First-principles data

At the PET-MAD-S 1.6+D3(BJ) (machine-learned potential) level, anosovite-type Ta3N5 ((001) in-plane biaxial strain of -2%) shows a volume of 12.4 Å³ per atom. Measurements on unstrained Ta3N5 (Cmcm) find a volume of 12.73 Å³/atom (diffraction).